Computed values

1. K2MgSnTe4 (space group I-42m): HSE06 calculated direct band gap 1.78 eV, calculated fundamental gap including spin–orbit effects 1.46 eV
2. Br4CdIn2 (space group No. 55): HSEsol calculated direct band gap 2.51 eV, calculated fundamental gap including spin–orbit effects 2.48 eV, density 4.90 g/cc, energy relative to competing phases 15 meV/atom
3. Mg3Te4Zn (space group No. 31): r²SCAN+rVV10 calculated direct band gap 2.72 eV
4. MoO6Ta2 (space group No. 162): r²SCAN+U calculated direct band gap 0.61 eV
5. tetradymite-type Sb2Te2Se (space group R-3m): HSE06 calculated direct band gap 0.35 eV, calculated fundamental gap including spin–orbit effects 0.00 eV; vs measured: band gap = 0.34 eV (296 K, optical transmission)
6. orthorhombic zinc germanium nitride: HSE06 calculated direct band gap 3.30 eV, calculated fundamental gap including spin–orbit effects 3.30 eV; vs measured: band gap = 3.3 eV (approximate value), band gap = 3.4 eV (beta-NaFeO2-type orthorhombic, powder, UV-vis diffuse reflectance)
7. Bi2Cd3Al2Te3 (space group R3m): HSE06 calculated direct band gap 0.67 eV, calculated fundamental gap including spin–orbit effects 0.12 eV
8. antifluorite lithium selenide (space group No. 225): r2SCAN calculated direct band gap 4.09 eV
9. O6Sc2Sr3 (space group No. 167): HSE06 calculated direct band gap 5.31 eV, calculated fundamental gap including spin–orbit effects 5.21 eV
10. AsCdK (space group No. 129): HSE06 calculated direct band gap 0.84 eV, calculated fundamental gap including spin–orbit effects 0.74 eV
11. LiMgAlF6 (space group P321): HSE06 calculated direct band gap 10.38 eV
12. indium vanadate-III: HSE06 calculated direct band gap 4.70 eV, calculated fundamental gap including spin–orbit effects 4.70 eV